First-principles data

Experiment gives LiNbO3 (R3c) a smallest direct gap of 4.12 eV (optical absorption). Calculations on ilmenite-type LiNbO3 (R-3) with hybrid DFT (HSE06) yield a calculated least direct gap of 5.50 eV.
When AgAlSe2 (I-42d) is measured, the band gap is 2.55 eV (chalcopyrite). With hybrid DFT (HSE06), we obtain for chalcopyrite AgAlSe2 a calculated least direct gap of 2.35 eV.